With HSE06+D3, we obtain for Al2SeS2 [R3m] a volume of 19.7 Å³/atom. Calculations on YIr [Cmcm] with r2SCAN yield a volume of 21.7 Å³/atom. When YIr (Pm-3m) is measured, the volume is 19.65 Å³/atom (diffraction). With vdW-DF-cx, we obtain for MgAs2Te2Se2 [R-3m] a volume of 24.7 Å³/atom. With r2SCAN+rVV10, we obtain for (NO)(BF4) [P212121] a volume of 11.3 Å³/atom. Calculations on Pt2GeP2S [Pm] with HSE06 yield a volume of 16.6 Å³/atom. With r2SCAN, we obtain for ordered Ba0.5Ca0.5Si2 [I-4m2] a volume of 23.1 Å³/atom. With r2SCAN, we obtain for rock salt magnesium selenide [Fm-3m] a volume of 20.4 Å³/atom. Calculations on Na4SnO4 [P-1] with r2SCAN yield a volume of 14.8 Å³/atom. In experiments on it, the volume is 15.05 Å³/atom (293 K, diffraction). With r2SCAN, we obtain for MgBeS2 [I-42d] a volume of 18.1 Å³/atom. With r2SCAN, we obtain for Ga3AlO6 [R-3] a volume of 9.6 Å³/atom. With r2SCAN+D4, we obtain for BiAsO2S [P21/c] a volume of 19.0 Å³/atom. With r2SCAN, we obtain for BaYAlTiO6 [Cm] a volume of 11.6 Å³/atom. With r2SCANh, we obtain for Li2InIrS4 [R-3m] a volume of 17.2 Å³/atom. With r2SCAN+U, we obtain for La3NdNi2Ti2O12 [P-1] a volume of 12.2 Å³/atom. Calculations on Tl2Pd3Te4 [Fddd] with HSE06 yield a volume of 28.6 Å³/atom. Calculations on (H3O)NO3 (nitric acid monohydrate) [R-3] with r2SCAN+rVV10 yield a volume of 9.0 Å³/atom. When (H3O)NO3 (Pna21) is measured, the volume is 9.20 Å³/atom (diffraction).